Within HSE06, YTaN₂O (Pmc2₁) (remark: without LO-TO splitting) is found to have a highest zone-center phonon of 950 cm-1.
Hf₃ZrGe₄Sb₄ (I4mm) was studied in PBEsol (remark: without LO-TO splitting), where its highest zone-center phonon equals 224 cm-1.
KLi2SeCl (I4mm) was studied in LDA, where its electron effective mass equals 0.41 m_e.
Within r2SCAN+D3(BJ)-ATM, MgLu2SiO6 (I4/m) is found to have a hole mass (harmonic mean over directions) of 2.140 m_e.
Within GW (G₀W₀@r2SCAN), SnPbSeTe (P6₃mc) is found to have a theoretical smallest direct gap of 1.268 eV.
ordered In₀.₂₅Al₀.₇₅N (Pm) was studied in PET-OMAD-S (machine-learned potential), where its volume equals 11.6 Å³/atom.
scheelite-type ZrGeO₄ (biaxial ε∥ = -0.8%, (100) plane) was studied in r2SCAN, where its lowest optical phonon at the zone centre (negative if imaginary) equals 170.4 cm⁻¹.
Within r2SCAN, LaAgBi₂ (P4/nmm) is found to have a density of 9.634 g/cm³, a mean distance to the nearest neighbour of 3.129 Å, a lattice constant a of 4.562 Å, a lattice constant c of 11.01 Å and a mean distance from the Ag site to its 4 nearest neighbours of 2.972 Å. Measurements on LaAgBi2 (P4/nmm) find a = 4.582, c = 10.62 Å (tetragonal layered, CaMnBi2-type, powder X-ray diffraction).